Calculated properties

With DFT-PBEsol, we obtain for tetragonal GdC2 a Gd spin moment of 6.80 Bohr magnetons. With LAK, we obtain for VOCl (Pmmn) (remark: in its own antiferromagnetic order) a magnetic moment per atom of 0.00 μ_B/atom. When CeN (Fm-3m) is measured, the band gap is 0 eV (a metal, no gap). With r2SCANh, we obtain for CeN (Fm-3m) a calculated electronic band gap of 0.00 eV. When Tl3VS4 (I-43m) is measured, the band gap is 1.8 eV. Calculations on Tl3VS4 (I-43m) (on the r2SCAN+rVV10 structure) with HSE06 with spin-orbit coupling yield a calculated electronic band gap of 2.59 eV. As measured, PbSe (Fm-3m) has a C44 of 15.9 GPa (rock salt, 298 K). With PBE+D3, we obtain for rock-salt PbSe an elastic stiffness c33 of 136 GPa, an elastic stiffness c44 of 16.9 GPa and an elastic stiffness c66 of 16.9 GPa. Measurements on TiMn2 (P63/mmc) find a volume of 13.38 Å³/atom (diffraction). Calculations on TiMn2 (P63/mmc) with DFT-HSE06 yield a cell volume per atom of 16.7 Å³ per atom. As measured, TlCl (Pm-3m) has an electronic permittivity of 4.76 (293 K). Calculations on TlCl (Pm-3m) (lattice parameters and atomic positions from r2SCAN+rVV10) with DFT-r2SCAN yield an optical dielectric constant of 5.11. Experiment gives Tl2SnS3 (C2/m) a band gap of 1.44 eV (indirect). Calculations on Tl2SnS3 (C2/m) (on the r2SCAN+rVV10 structure) with G0W0 from r2SCAN yield a calculated electronic band gap of 1.86 eV. In experiments on Na (Im-3m), the C44 is 4.2 GPa (cubic, single crystal, 298 K, adiabatic). With optB88-vdW, we obtain for Na (Im-3m) an elastic stiffness c33 of 8.8 GPa, an elastic stiffness c44 of 6.3 GPa and an elastic stiffness c66 of 6.3 GPa. With rev-vdW-DF2, we obtain for Be4B (P4/nmm) an elastic stiffness c33 of 304 GPa, an elastic stiffness c44 of 173 GPa and an elastic stiffness c66 of 106 GPa. Calculations on alpha-KNO3 (Pnma) with HSEsol yield a calculated electronic band gap of 5.09 eV. In the lab, Ga4SnS7 (Pc) shows a band gap of 3.1 eV (monoclinic). With HISS, we obtain for Ga4SnS7 (Pc) (structure from r2SCAN relaxation) a calculated minimum direct energy gap of 3.88 eV. With DFT-r2SCAN, we obtain for BaHo2ZnO5 (Pnma) (on the r2SCAN+rVV10 structure) an optical dielectric constant of 4.22. Experimentally, Ru2Si3 (Pbcn) has a = 10.991, b = 8.905, c = 5.495 Å (diffraction, on the paper's own axes). With r2SCAN0, we obtain for Ru2Si3 (Pbcn) an a-axis lattice constant of 10.980 Å, a unit-cell edge length b of 8.867 Å and a c-axis length of 5.491 Å. In the lab, HfCo2 (Fd-3m) shows a volume of 13.68 Å³/atom (diffraction). Calculations on C15 HfCo2 (Fd-3m) with r2SCAN+D4 yield a cell volume per atom of 13.6 Å³ per atom. Calculations on Sr-åkermanite (Sr2MgSi2O7) (P-421m) with PBE0 yield a calculated minimum direct energy gap of 7.35 eV. When Y2Mo4O15 (P21/c) is measured, the volume is 15.79 Å³/atom (293 K, diffraction). Calculations on Y2Mo4O15 (P21/c) with BEEF-vdW yield a cell volume per atom of 17.0 Å³ per atom. As measured, ZrNiSn (F-43m) has a volume of 19.04 Å³/atom (diffraction). With PBE0, we obtain for half-Heusler ZrNiSn a cell volume per atom of 18.9 Å³ per atom. Measurements on BaZrO3 (Pm-3m) find a volume of 14.73 Å³/atom (diffraction). With LAK, we obtain for cubic perovskite BaZrO3 a cell volume per atom of 15.2 Å³ per atom. Calculations on LaVI5O16 (P21/c) with r2SCANh yield a magnetic moment per atom of 0.04 μ_B/atom. Calculations on geversite (PtSb2) with PBE+D3 yield a bulk modulus K of 118 GPa. Experimentally, Pb4Ga4GeS12 (P-421c) has a = 12.673, c = 6.128 Å (293 K, diffraction). Calculations on Pb4Ga4GeS12 (P-421c) with DFT-HSE06 yield an a-axis lattice constant of 12.848 Å and a c-axis length of 6.264 Å. As measured, PbTaSe2 (P-6m2) has a volume of 23.96 Å³/atom (diffraction). Calculations on PbTaSe2 (P-6m2) with revTPSS yield a cell volume per atom of 24.0 Å³ per atom. Experimentally, Mg2Ge (Fm-3m) has a refractive index of 3.9 (at 550 nm, approximate value). With r2SCAN with independent particles and HSE06's gap, we obtain for cubic Mg2Ge (structure from r2SCAN relaxation) (remark: at long wavelengths) an optical index n of 3.62 and an optical anisotropy Δn of 0.000. With r2SCAN0, we obtain for monoclinic Ba2TiO4 a calculated electronic band gap of 6.86 eV. Measurements on CuNb3O8 (P21/c) find a = 7.536 Å (powder X-ray diffraction, on the paper's own axes). With DFT-PBEsol, we obtain for CuNb3O8 (P21/c) an a-axis lattice constant of 7.483 Å, a unit-cell edge length b of 5.032 Å, a c-axis length of 15.224 Å and an angle between the a and c axes of 107.46 degrees. With RPBE, we obtain for YbIn3 (Pm-3m) a P-wave velocity of 2.85 km/s, a transverse sound velocity vt of 1.66 km/s and a Debye temp. of 183 K. With r2SCAN+D3, we obtain for Ca2CuO3 (Immm) a bulk modulus K of 129 GPa. As measured, EuTe (Fm-3m) has a volume of 35.68 Å³/atom (diffraction). With PBEsol, at 300 K with vibrations, on the crystal relaxed again in that, we obtain for rock-salt EuTe (Fm-3m) a cell volume per atom of 33.1 Å³ per atom. Calculations on CsBa2SnS4Cl (P21/c) with vdW-DF3-opt2 yield a heat of formation of -1.70 eV per atom. As measured, KInS2 (C2/c) has a volume of 27.91 Å³/atom (diffraction). With DFT-r2SCAN, we obtain for KInS2 (C2/c) a cell volume per atom of 28.4 Å³ per atom. When CdTe (F-43m) is measured, the band gap is 1.45 eV (298 K). Calculations on CdTe (lattice parameters and atomic positions from r2SCAN+rVV10) with r2SCAN+rVV10 with independent particles and G0W0's gap, where absorption reaches 1 per μm yield a calculated optical gap E_opt of 1.83 eV.